DFT results

crystal	symmetry	method	remark	maximum zone-center phonon frequency (no LO-TO splitting) [cm⁻¹]	measured
tetragonal CuMg14ZnO16	P4/mmm	r2SCAN	without LO-TO splitting	626	-
monoclinic SeS2	C2	r2SCAN+rVV10	without LO-TO splitting	460	-
Mg3N2	P63/mmc	r2SCAN	without LO-TO splitting	688	-
witherite (BaCO3)	Pnma	r2SCAN	without LO-TO splitting	1522	highest zone-centre phonon = 1520 cm⁻¹ (unpolarised Raman)
cubic CsPbCl3	Pm-3m	r2SCAN+rVV10	without LO-TO splitting	142	-
hexagonal BaF2	-	r2SCAN	has imaginary modes; without LO-TO splitting	321	BaF2 (fluorite, Fm-3m): highest zone-centre phonon = 240.9 cm⁻¹ (single crystal, 300 K, Raman spectroscopy)
orthorhombic Ca3AlSb3	Pnma	r2SCAN+rVV10	without LO-TO splitting	307	-
monoclinic MnP4	Cc	r2SCAN	without LO-TO splitting	536	-
alpha-NaFeO2-type SrHfN2	R-3m	r2SCAN	without LO-TO splitting	615	-
barytocalcite Ba0.5Ca0.5CO3	-	r2SCAN	without LO-TO splitting	1524	highest zone-centre phonon = 1511 cm⁻¹ (295 K, Raman scattering)
tetragonal ordered CdTe0.2S0.8	I-4m2	r2SCAN+rVV10	without LO-TO splitting	280	-
maricite NaMnPO4	-	r2SCAN+U	without LO-TO splitting	1106	-
Cu2ZrTeSeS	C2/m	r2SCAN	without LO-TO splitting	373	-
TeO2	P-1	r2SCAN	without LO-TO splitting	737	TeO2 (P41212): highest zone-centre phonon = 786 cm⁻¹ (at 85 K, by Raman scattering, on a single crystal)
triclinic Cd(CH4N2S)2(SCN)2·2H2O	P-1	r2SCAN+rVV10	without LO-TO splitting	3564	-
orthorhombic BaLa2CoO5	Immm	r2SCAN+U	has imaginary modes; without LO-TO splitting	663	-